Computed values

formula & space group & case & theory & remark & result & measured \\
\hline
rocksalt PbSe & Fm$\bar{3}$m, cubic & -0.8% biaxial strain in the (110) plane & LDA & - & E$_{strained}$ − E$_{unstrained}$ 0.974 meV per atom; average in-plane stress (σ$_{xx}$ + σ$_{yy}$)/2 (tensile > 0) -0.811 GPa & - \\
TiSnPb$_2$O$_6$ & Fm$\bar{3}$m, cubic & - & LDA & - & formation energy from the elements -2.1 eV per atom & - \\
PbGeSSe & Pmn2$_1$, orthorhombic & +3% shear strain between [001] and [100] & RPBE & - & computed E$_{gap}$ 0.5 eV & - \\
MgGeO$_3$ & C2/m, monoclinic & - & r2SCAN+D3(BJ) & - & directionally averaged hole effective mass (harmonic mean) 2.992 m₀ & - \\
ScFe3O6 & R3 & - & vdW-DF-cx & doubtful & conduction-band effective mass 3.22 m₀ & - \\
NbNa$_2$NO$_6$ & R32, rhombohedral & - & MACE-MPA-0+D3(BJ) (machine-learned potential) & - & formation energy from the elements -1.5 eV per atom & - \\
Ti$_3$ZrO$_8$ & Cm, monoclinic & -3% biaxial strain in the (100) plane & MACE-MPA-0+D3(BJ) (machine-learned potential) & - & volume per atom 13 Å^3/atom & - \\
Sn$_3$SSe$_5$ & - & ultrathin sheet, +2% biaxial strain in its plane & PET-OMAD-S (machine-learned potential) & - & E$_{strained}$ − E$_{unstrained}$ 7.614 meV per atom; mean in-plane stress (σ$_{xx}$ + σ$_{yy}$)/2 (negative in compression) 1.409 N/m & - \\
InSb & - & - & r2SCAN & - & formation energy from the elements -0.2 eV per atom & formation enthalpy -0.158 eV/atom (cubic, 298 K) \\
Te & Pm-3m & - & LDA & - & volume per atom 31 Å^3/atom & Te (P3121): volume 34.00 Å³/atom (diffraction) \\
PdCd & P-6m2 & on the lattice of AgCd & PBE & - & compression modulus 58 GPa & - \\
Mo$_4$S$_3$Se$_5$ & P3m1, trigonal & - & LDA & - & computed E$_{gap}$ 0.4 eV & - \\
Mo3ReS8 & P-6m2 & -1% uniaxial strain along [11-20] & LDA & - & density of electronic states g(E) within roughly 0.4 eV on either side of the Fermi level 0.248 states/eV per atom & - \\
CrSe$_2$ & - & ultrathin sheet, +4% uniaxial strain in its plane, at right angles to a shortest lattice vector, other dimensions held & LDA & - & density of electronic states g(E) within roughly 0.2 eV on either side of the Fermi level 0.841 states/eV per atom; spin polarization ratio near the Fermi energy 87.64 %; largest local spin magnetic moment μ$_{spin}$ 2.303 Bohr magnetons; E$_{strained}$ − E$_{unstrained}$ 9.190 meV per atom; uniaxial stress as force per unit width (positive for tension) 2.251 N/m & - \\
SnGeS$_2$Se$_2$ & Pm, monoclinic & - & PBE+D3(BJ) & doubtful: the gap is so narrow that the bands may be inverted & conduction-band effective mass 0.41 m₀ & - \\
Mo$_4$SSe$_5$Te$_2$ & P3m1, trigonal & P3m1 order with 4% unlike pairs & SevenNet-0 (machine-learned potential) & doubtful: it includes the strain energy of another functional's geometry & formation energy from the elements -0.6 eV per atom & - \\
Al$_2$Mo$_3$Nb$_3$ & Pmm2, orthorhombic & - & rSCAN & doubtful: it includes the strain energy of another functional's geometry & formation energy from the elements -0.2 eV per atom & - \\
WMoSeTe2S & P3m1 & +1% biaxial strain in the (0001) plane & r2SCAN & - & conduction-band effective mass 0.83 m₀ & - \\
MnVB & Fmmm, orthorhombic & - & PBE & - & computed E$_{gap}$ 0.0 eV & - \\
PtFeB & Cm, monoclinic & - & r2SCAN & - & net magnetic moment μ 0.9 μ_B/atom & - \\
CdZnS2 & R3m & on the lattice of CdZnSe2 & PBEsol+U & - & computed smallest valence-to-conduction band gap at the same k-point 0.972 eV & - \\
Sc4Ti3O12 & R-3 & - & PBEsol & - & computed E$_{gap}$ 2.6 eV & - \\
AlBaSi & P$\bar{6}$m2, hexagonal & -1% biaxial strain in the (0001) plane & AM05 & without LO-TO splitting & highest optical phonon frequency at Γ 439 cm⁻¹ & - \\
Sn$_2$GeSi$_3$N$_8$ & Pm, monoclinic & - & PBE & - & conduction-band effective mass 0.32 m₀ & - \\